Calculated properties

[r2SCAN] ordered Ge0.5Si4.5C2 [#8], point defect P_{Si} (site 4 of 9), 1 out of 18: lattice constant a = 14.92 Å, b lattice parameter = 3.411 Å, unit-cell edge length c = 8.422 Å, d_avg (doped site to nearest atom) = 1.863 Å, relative variation of the volume per atom = -0.703 %
[PBE] InGa3Al2As6 [#156]: lattice constant a = 4.118 Å, unit-cell edge length c = 20.18 Å
[PBE] V3MoCo4Si4 [#215], point defect Ga_{Si} (site 2 of 2), Ga doping level: 12.5%: lattice constant a = 5.461 Å, mean dopant–neighbour distance over the 4 closest atoms = 2.417 Å, relative variation of the volume per atom = 0.615 %
[PBEsol] SiC [#194]: lattice constant a = 2.855 Å, unit-cell edge length c = 4.739 Å
[PBE] InGa4AlN6 [#156]: lattice constant a = 3.257 Å, unit-cell edge length c = 16.00 Å
[PBE] cubic BaZrO3 [Pm-3m]: lattice constant a = 4.224 Å; vs experimental value: a = 4.193 Å (cubic perovskite)
[PBEsol] Rb2SbCl6 [#225]: lattice constant a = 10.08 Å, theoretical density = 3.279 g cm⁻³, mean nearest-neighbour distance = 2.744 Å, minimum interatomic distance = 2.509 Å; vs experimental value: a = 10.14 Å (293 K, diffraction)
[PBEsol] Fe2CoNi [#47]: lattice constant a = 2.481 Å, b lattice parameter = 3.477 Å, unit-cell edge length c = 4.995 Å